DFT results

Measurements on Si0.5Ge0.5 (diamond-type random alloy, Fd-3m) find a highest zone-centre phonon of 490 cm⁻¹ (film, 300 K, Raman scattering). Within PET-OMat-S (machine-learned potential), SiGe in P6̄m2, #187 (uniaxial [112̄0] strain of -1.6%) (remark: without LO-TO splitting) is found to have a highest optical phonon frequency at Γ of 484 cm^-1.
SrAl₂ZrO₆ in R32, #155 was studied in MACE-MPA-0 (machine-learned potential) (remark: without LO-TO splitting), where its highest optical phonon frequency at Γ equals 766 cm^-1.
NbMo in R3̄m, #166 was studied in DFT-PBEsol (remark: without LO-TO splitting), where its highest optical phonon frequency at Γ equals 233 cm^-1.
As measured, unstrained GaAs (F-43m) has a highest zone-centre phonon of 269 cm⁻¹ (far-infrared ellipsometry). zinc-blende GaAs in F-43m (+2% uniaxial strain along [110]) was studied in bond-order (force field) (remark: without LO-TO splitting), where its highest optical phonon frequency at Γ equals 302 cm^-1.